First-principles data

TaSiSe (P4/nmm) / DFT (r2SCAN) / volume: 19.1 Å³ per atom
VN$_{2}$ (I4/mcm) / DFT (r2SCAN) / volume: 7.6 Å³ per atom
monoclinic scandium oxide / DFT (r2SCAN) / volume: 11.1 Å³ per atom [expt.: Sc2O3 (Ia-3): volume 11.89 Å³/atom (296 K, diffraction)]
Zr$_{4}$Ni$_{3}$Be$_{5}$ (Pm), no spin / DFT (r2SCAN) / volume: 13.5 Å³ per atom
Be$_{2}$SiO$_{4}$ (beryllium silicate) (I-42d) / hybrid DFT (HSE06) / volume: 8.1 Å³ per atom [expt.: Be2SiO4 (R-3): volume 8.82 Å³/atom (diffraction)]
AlNbMoO$_{7}$ (R3) / DFT (r2SCAN) / volume: 19.2 Å³ per atom
EuFe2As2 (I4/mmm) / DFT (r2SCAN) / volume: 19.1 Å³ per atom [expt.: volume 18.50 Å³/atom (diffraction)]
Hf$_{3}$Ir$_{2}$Pt$_{7}$ (P4/mmm) / DFT (r2SCAN) / volume: 15.9 Å³ per atom
YNi$_{2}$Sn$_{2}$ (P4/nmm) / DFT (r2SCAN) / volume: 19.1 Å³ per atom
Na2IrO3 (Immm) / DFT (r2SCAN) / volume: 12.3 Å³ per atom
Sc2PtIn (Fm-3m) / DFT (r2SCAN) / volume: 19.8 Å³ per atom
NaHF2 (R-3m) / r2SCAN+rVV10 / volume: 11.4 Å³ per atom [expt.: volume 11.98 Å³/atom (diffraction)]
GdRe$_{2}$SiC (Cmcm) / DFT (r2SCAN) / volume: 15.6 Å³ per atom
RbCr2F6 (Fm-3m) / DFT (r2SCAN) / volume: 14.3 Å³ per atom
Cd(OH)$_{2}$ (cadmium hydroxide) (Cmc2$_{1}$) / r2SCAN+D3 / volume: 10.3 Å³ per atom [expt.: Cd(OH)2 (Cm): volume 9.85 Å³/atom (diffraction)]
VMoAl$_{6}$ (P4/mmm), no spin / DFT (r2SCAN) / volume: 14.7 Å³ per atom